Computed values

Q: What does r²SCAN+D3(BJ) give for V<sub>2</sub>Se in P4/nmm?
A: The lattice parameter a is 3.127 Å, the lattice constant c is 9.481 Å, the D<sub>calc</sub> is 6.478 g/cc, the average nearest-neighbor distance is 2.533 Å and the average layer-to-layer distance is 9.482 Å.

Q: What does r²SCAN+SOC give for V<sub>Hf</sub><sup>×</sup> in Hf<sub>2</sub>ZrPd<sub>9</sub> in P4/mmm (24 atoms/cell) (remark: doubtful: the average over energy may be far from the value at the Fermi level itself, and can even change the other way)?
A: The mean density of states in a window of roughly ±0.4 eV centred on E<sub>F</sub> is 0.462 states/eV per atom.

When SrIrO3 (orthorhombic perovskite, Pnma) is measured, the work function is 5.3 eV (film, XPS secondary electron cut-off).
Task: estimate the MS-B86bl result for a (100)-oriented surface of orthorhombic SrIrO<sub>3</sub> (11.2 Å thick film) (remark: doubtful: the cells may differ in a second way, such as a distortion that only some of them made, so their differences needn't come from the stated change).
Answer: workfunction 4.81 eV

Task: estimate the BLYP result for Sb<sub>Si</sub> (site 2 of 2) in W<sub>2</sub>TiSi<sub>2</sub>C<sub>5</sub> in P3m1 (site fraction 1/8) (remark: doubtful: it includes the strain energy of another functional's geometry).
Answer: ΔE<sub>sub</sub> 3.02 eV